Calculated properties

SrCa2Ga3 (P4/mmm) was studied in PET-OMAD-S (machine-learned potential) (remark: without LO-TO splitting), where its highest phonon wavenumber at q = 0 (without LO–TO splitting) equals 179 1/cm. ZrMnPt (P4/nmm) was studied in PET-OMat-S (machine-learned potential) (remark: not the ground state), where its incompressibility equals 108 GPa. NiIr5 (P-6m2) was studied in PBEsol, where its min. optical phonon freq. at Γ (imag. as negative) equals 55.82 1/cm, its phonon resistivity ρph perpendicular to c at T = 300 K equals 11.17 μΩ·cm, its ρc (phonon-limited, 300 K) equals 15.35 μΩ·cm, its EPC constant λ equals 0.406 and its electron mean free path at 300 K equals 4.962 nm. Within PBEsol on HSE06 bands + SOC, NaPd2H (Fd-3m) (remark: doubtful) is found to have an electron mobility averaged over all directions at 300 K of 130.9 cm² V⁻¹ s⁻¹. Within MVS, Rb2PdOSe (Imm2) (+1.8% shear, axes [010] and [001]) is found to have a theoretical E_gap of 1.1 eV. CdZn5Se6 (R3m) (on the lattice of CdZn5S6) was studied in DD-RSH-CAM, where its theoretical E_gap equals 2.9 eV. In the lab, unstrained CdZn5Se6 (alloy, F-43m) shows a band gap of 2.43 eV (295 K, free-exciton photoluminescence). ScAg2Zn3 (P6/mmm) was studied in TM, where its theoretical E_gap equals 0.0 eV. Within PBE0, In4GaAsSb4 (Imm2) (at a pressure of 1.5 GPa) is found to have a theoretical minimum direct band gap of 0.900 eV. CdHg3ZnS5 (R3m) was studied in r2SCAN50, where its theoretical E_gap equals 3.3 eV. Within optB88-vdW, TiIr (Cmmm) is found to have a formation energy per atom of -0.9 eV atom⁻¹. Mg2NbO3 (C2/m) was studied in PBEsol, where its incompressibility equals 201 GPa. Within PBEsol, PdAuO2 (P63/mmc) is found to have a DOS within ~0.2 eV of EF of 0.673 states/eV per atom. Within BLYP, HfNbSn (I4/mmm) is found to have a formation energy per atom of -0.2 eV atom⁻¹. Within PBEsol, triiron tetraoxide (Fd-3m) (remark: doubtful: the run may have ended in a false, metastable or unconverged electronic or spin state; without LO-TO splitting) is found to have a highest phonon wavenumber at q = 0 (without LO–TO splitting) of 625 1/cm. Measurements on it find a highest zone-centre phonon of 668 cm⁻¹ (magnetite, single crystal, A1g, highest of the Raman-active modes, polarized Raman). Hg2Zn3S2Te3 (Imm2) was studied in BEEF-vdW, where its formation energy per atom equals -0.3 eV atom⁻¹. Within PBEsol, CsHF (C2/m) (at 4.5 GPa) is found to have a volume of 18 Å3/atom. Within LAK, Hf3SSe4Te (P3m1) (-1% uniaxial strain along [11-20]) is found to have a DOS within ~0.2 eV of EF of 0.149 states/eV per atom. RhCu2In (P4/mmm) (uniaxial strain ε = +1.2% along [001]) was studied in PBEsol, where its min. optical phonon freq. at Γ (imag. as negative) equals 121.8 1/cm. NbAu2 (Cmcm) was studied in PBEsol, where its DOS within ~0.2 eV of EF equals 0.539 states/eV per atom, its shear modulus (VRH average) equals 63.53 GPa, its isotropic Young's modulus in the Voigt–Reuss–Hill (VRH) scheme equals 172.3 GPa, its direction-averaged Drude plasma frequency equals 3.518 eV, its directionally averaged resistivity–mean free path product equals 16.61 10⁻¹⁶ Ω m² and its VRH Poisson's ratio equals 0.356. In3GaTeS3 (Pm) (under biaxial strain of +0.5% in the (001) plane) was studied in PBEsol, where its volume equals 25 Å3/atom. ordered PdSe0.75S1.25 (P3m1) was studied in optB88-vdW, where its theoretical E_gap equals 0.0 eV. Nb4Rh4Sn3Sb (P-43m) was studied in r²SCAN, where its unit cell dimension a equals 6.168 Å, its mass density equals 8.923 g cm⁻³, its mean distance to the closest neighbouring atom equals 2.663 Å, its shortest bond length from Sn to its first coordination sphere equals 2.680 Å and its distance from tin to the furthest atom in its first coordination sphere equals 2.680 Å. Within optPBE-vdW, CoZn (Pm-3m) is found to have a volume of 12 Å3/atom. Within r²SCAN, Y2BiSbSe6 (Pm) is found to have a volume of 27 Å3/atom. CaCdCu4O6 (Pmm2) ((100) biaxial strain, ε∥ = +3%, ε⊥ = 0) was studied in r²SCAN (remark: doubtful: two programs disagree under PBEsol), where its ΔE vs. the undeformed cell equals 10.06 meV atom⁻¹. InGa4PSb4 (R3m) was studied in r²SCAN, where its volume equals 28 Å3/atom. MgAgInAl (Cm) was studied in MACE-MPA-0 (machine-learned potential), where its incompressibility equals 51 GPa. Within LDA, ditantalum pentoxide (Cmmm) (relaxed from P2/m) is found to have a volume of 14 Å3/atom. Measurements on Ta2O5 (Pmmm) find a volume of 12.73 Å³/atom (diffraction). Within PBEsol, PbSbNO2 (Ima2) is found to have a formation energy per atom of -0.6 eV atom⁻¹. Within HSE06+D3(BJ), 1T-zirconium disulphide is found to have a theoretical E_gap of 1.7 eV. In the lab, ZrS2 (P-3m1) shows a band gap of 1.68 eV (1T octahedral layered). Within PBEsol+D3(BJ), ordered Ba0.5Ca0.5Se3 (Amm2) is found to have a frequency of the highest optical mode at Γ in the computed cell of 271.9 1/cm. ZnCrF6 (R-3) was studied in B1WC, where its largest on-site spin moment equals 1.901 μ_B.